monoclinic CdPtO2(OH)2 in C2/c
functional: DFT-HSE06
theoretical smallest direct gap: 3.78 eV

cubic PtSiS in P213
functional: DFT-HSE06
theoretical smallest direct gap: 2.23 eV
theoretical E_g^SOC: 1.98 eV

orthorhombic Cd2NbSbO7 in Ima2
functional: DFT-HSE06
theoretical smallest direct gap: 3.87 eV

trigonal strontium ruthenium oxide SrRu2O6 in P-31m
functional: DFT-HSE06
theoretical smallest direct gap: 2.48 eV
experimental value: band gap = 0.4 eV (single crystal, 10 K, Ru L3 RIXS)